Calculated properties

Q: What does PBEsol give for Sn3Ge2 (Imma, no. 74)?
A: The vL (polycrystal) is 3.835 km s⁻¹, the isotropic aggregate VS is 2.111 km s⁻¹ and the ΘD (elastic) is 225.7 K.

Task: estimate the HISS result for Te_Cu in CuCa2O3 (Immm, no. 71) (sublattice concentration 1/5).
Answer: electronic density of states near the Fermi level (within about 0.4 eV) 0.074 states/eV per atom

Q: What does PBEsol give for Y_La (site 1 of 2) in CoLa2Si (R3m, no. 160) (sublattice concentration 1/14)?
A: The electronic density of states near the Fermi level (within about 0.4 eV) is 1.213 states/eV per atom.

Q: What does PET-OMat-S (machine-learned potential) give for Se_Te (site 1 of 5) in HgPb7Te8 (Pmmm, no. 47) (sublattice concentration 1/16)?
A: The energy of substitution is -0.27 eV.

Task: estimate the optPBE-vdW result for the (101) surface of CoPd4Al5 (P4/mmm) (11.6 Å film).
Answer: E_vac − EF 4.41 eV

Task: estimate the rVV10 result for TiMnS4 (P2/m).
Answer: minimum optical phonon frequency ω_min at the Γ point (imaginary modes negative) -88.54 cm^-1

Task: estimate the PBEsol result for Ir2SbAsTe2 (P21, no. 4).
Answer: hole effective mass mh* harmonically averaged over directions 0.294 m₀ and mixing enthalpy with respect to Pca21 IrAsTe and Pca21 IrSbTe 22.42 meV/atom

Task: estimate the optB86b-vdW result for TaHf3SiC (Aem2, no. 39).
Answer: electronic density of states near the Fermi level (within about 0.4 eV) 0.429 states/eV per atom

Q: What does TM give for Ga2Mg2S2Se3 (P-3m1, no. 164) (remark: doubtful: it includes the strain energy of another functional's geometry)?
A: The heat of formation is -1.01 eV/atom.

Task: estimate the SevenNet-l3i5 (machine-learned potential) result for neutral v_Y (14-fold site) in Ru4NbY3 (P4/mmm, no. 123) (32 atoms per supercell, pure elements as reference).
Answer: formation energy E_f 3.17 eV

Task: estimate the r²SCAN result for the (111) surface of Pd (Fm-3m) (17.9 Å film).
Answer: E_vac − EF 5.26 eV
Experimentally, it has a work function of 5.55 eV ((111) face).

Q: What does PET-OMat-S (machine-learned potential) give for CSn2Pb (Pmn21, no. 31)?
A: The cell volume per atom is 26.9 Å³ per atom.

Q: What does r²SCAN give for the (110) surface plane of Sc2AsSb (P4/mmm, no. 123) (11.2 Å thin film)?
A: The electronic density of states near the Fermi level (within about 0.2 eV) is 0.055 states/eV per atom.

Q: What does PBEsol give for the (100) surface plane of MoNb5Ti2 (I4/mmm, no. 139) (11.4 Å thin film)?
A: The E_vac − EF is 4.63 eV.

Q: What does r²SCAN give for the (11-20) surface plane of BiCo2O6 (P-31m, no. 162) (7.3 Å thin film)?
A: The average nearest-neighbor distance ⟨dNN⟩ is 1.825 Å, the vertical distance between the film's topmost and bottommost nuclei is 6.870 Å and the shortest interatomic distance d_min is 1.655 Å.

Task: estimate the r²SCAN result for Mn substituting for Ni in NbNi2Zn3 (P4/mmm) (1 in 8).
Answer: unit-cell parameter a 2.880 Å, c-axis lattice parameter 9.555 Å, mean distance between the dopant and its 8 nearest neighbours 2.563 Å and volume change per atom 1.604 %

Q: What does TASK give for PtNiS2 (I4122, no. 98)?
A: The electronic density of states near the Fermi level (within about 0.4 eV) is 0.359 states/eV per atom.

Q: What does r²SCAN give for neutral v_Hf in Hf2Mg3 (R-3m, no. 166) (simulation box of 35 atoms)?
A: The electronic density of states near the Fermi level (within about 0.4 eV) is 0.607 states/eV per atom.

Q: What does PET-OMat-S (machine-learned potential) give for the (100) surface plane of Ni2MgCa2 (Immm, no. 71) (10.3 Å thin film)?
A: The surface energy σ is 0.87 J m⁻².

Q: What does PBEsol give for RuZr5 (P4/mmm, no. 123)?
A: The cell volume per atom is 20.4 Å³ per atom.

Q: What does HSE06 give for the (11-20) surface of MgLaPd4In2 (R-3m) (4.5 Å film)?
A: The theoretical VBM–CBM gap is 0.00 eV.

Q: What does AM05 give for Y3Cu3Al2In (Amm2) (remark: doubtful: it includes the strain energy of another functional's geometry)?
A: The heat of formation is -0.44 eV/atom.

Q: What does WC give for the (010) surface plane of Ga2S3 (Cm, no. 8) (7.3 Å thin film) (remark: doubtful: it includes the strain energy of another functional's geometry)?
A: The surface energy σ is 0.39 J m⁻².

Q: What does r²SCAN give for Ge3C2 (Imm2, no. 44)?
A: The cell volume per atom is 13.7 Å³ per atom.